rhombohedral Na3AsSe3 [R3c, rhombohedral] / PBEsol / ΔEf -0.77 eV/atom
tetragonal Li2UO4 [I4/mmm, tetragonal] / HSE06 / mean atomic volume 13.8 Å^3/atom [measured: Li2UO4 (Pnma): volume = 11.73 Å³/atom (diffraction)]
FeCoPtNi [Pmmm], +0.5% uniaxial strain along [010] / PET-OMat-S (machine-learned potential) / mean atomic volume 12.4 Å^3/atom
hexagonal CaPdO3 [P63mc, hexagonal] / HSE06 / mean atomic volume 13.7 Å^3/atom
trigonal CdTe [P-3m1, trigonal] / r²SCAN+D3(BJ) / incompressibility 23 GPa [measured: CdTe (F-43m): bulk modulus = 43.7 GPa]
L12 HfPt3 / vdW-DF-cx / VRH Poisson's ratio 0.293 / longitudinal sound velocity vl (polycrystalline) 4.570 km/s / transverse acoustic velocity vT in polycrystalline form 2.471 km/s / Debye temperature from elastic wave velocities 326.1 K
cubic MgNi2Ga [Fm-3m, cubic] / WC / mean atomic volume 12.6 Å^3/atom
MnP-type PdGe / HSE06 / Debye temperature from elastic wave velocities 309.6 K [measured: Debye temperature = 299 K (orthorhombic MnP-type, ceramic, calorimetric, low-temperature specific heat fit below 6 K)]
orthorhombic CH3PbNO [Pnma, orthorhombic] / r²SCAN+rVV10 / mean atomic volume 13.7 Å^3/atom
tetragonal VNi [P4/mmm, tetragonal], under uniaxial strain of +1% in the [001] direction / r2SCAN / mean transverse normal strain -0.293 %
hexagonal NbSe [P-6m2, hexagonal], fixed NbS cell / OFR2 / density of states N(E) averaged over approximately EF ± 0.2 eV 0.541 states/eV per atom / mean magnitude of the group velocity on the Fermi surface 5.814 10⁵ m/s
tetragonal Yb4Sb2O [I4/mmm, tetragonal] / PBEsol (remark: 4f levels left out) / calculated Eg^dir 0.700 eV